compound, symmetry, system, functional, remark, calculated band gap Eg [eV], measured
Sb2SeTe2, C2/m, "sheet, 1-layer", HSE06+D3, -, 1.0, "bulk Sb2SeTe2 (alloy, R-3m): band gap = 0.24 eV (300 K, infrared transmission)"
Pt2BaAs2, I4/mmm, "(1 0 0) surface, 4.5 Å thin film", HSEsol, -, 0.0, -
FeGeOSe, Pca21, "sheet, 1-layer", HSEsol, not the ground state, 1.7, -
SnGe5Si2, I-4, -, HSE, -, 0.8, -